Calculated properties

ZnPbTi₄N₂ (space group P6̄m2, No. 187), +1.6% (0001) biaxial strain, out-of-plane dimension fixed
functional: HSE06
calculated energy gap: 0.0 eV

YFeO₃ (YFO) (space group P4mm, No. 99)
functional: HSE06
remark: not the ground state
calculated energy gap: 2.5 eV
expt.: YFeO3 (Pnma): band gap 2.58 eV (indirect, n-type)

Fe₂Rh₅Pt (space group I4/mmm, No. 139)
functional: OFR2
calculated energy gap: 0.0 eV

alpha-cadmium diphosphide, at p = 3 GPa
functional: PBEsol
calculated energy gap: 1.3 eV
expt.: CdP2 (P43212) at ambient pressure: band gap 2.06 eV (single crystal, 300 K)

Ti₃Cr₂C₂N₃ (space group I4mm, No. 107), same cell size and shape as Zr₃Cr₂C₂N₃
functional: HSE06
calculated energy gap: 0.0 eV

ZrSnSe₂Te₂ (space group P3̄m1, No. 164), same cell size and shape as ZrPtSe₂Te₂
functional: HSE06+D3(BJ)
calculated energy gap: 0.0 eV

MnO (manganous oxide) (space group Cm, No. 8), at p = 8 GPa
functional: B1WC
calculated energy gap: 1.6 eV
expt.: MnO (Fm-3m) at ambient pressure: band gap 3.6 eV (298 K)

CoPd₂AuIn₂ (space group P4̄m2, No. 115)
functional: PBEsol+DMFT
calculated energy gap: 0.0 eV

CSe₂ (carbon diselenide) (space group Cmce, No. 64)
functional: r2SCAN+D3(BJ)
calculated energy gap: 2.1 eV

TiMo₄Ru (space group C2/m, No. 12)
functional: r²SCAN
calculated energy gap: 0.0 eV

NaKMg2BiSb (space group Aem2)
functional: M05-2X
calculated energy gap: 3.1 eV

Rh₃Zn₂Sb (space group P3̄m1, No. 164)
functional: WC
calculated energy gap: 0.0 eV

NaPtO6I (space group P312)
functional: TM
calculated energy gap: 2.2 eV

Mg6O5Se (space group C2/m)
functional: HSE06
calculated energy gap: 4.2 eV

ordered AlGaS₂.₅Se₀.₅ (space group C2, No. 5), +1.5% (001) biaxial strain, out-of-plane dimension fixed
functional: HSE06
calculated energy gap: 2.0 eV

Ti2CoNiGe2 (space group Pmc21), on the lattice of Ti2CoIrGe2
functional: PBEsol
calculated energy gap: 0.0 eV

ZrTiAg8 (space group C2/m)
functional: HSE06
calculated energy gap: 0.0 eV

V2AgO6 (space group P-1), at 6 GPa
functional: r²SCAN
calculated energy gap: 0.0 eV

CsUAuTe₃ (space group Cmcm, No. 63)
functional: v2-sregTM
calculated energy gap: 0.0 eV

CrPt₃As₂ (space group Ibam, No. 72)
functional: HSE06
remark: not the ground state
calculated energy gap: 0.0 eV

Zr₃AlSe (space group Cmcm, No. 63)
functional: HSE06
calculated energy gap: 0.0 eV

C4H3Cl2NS (space group P21/c), at 1.5 GPa
functional: RS-DDH
calculated energy gap: 5.4 eV

C5H11NO5 (space group Cc), at 6 GPa
functional: r2SCAN+D3(BJ)
calculated energy gap: 5.3 eV

Ti₂Mo₂Ru (space group I4/mmm, No. 139), +2.4% uniaxial strain parallel to [100]
functional: HSE06
calculated energy gap: 0.0 eV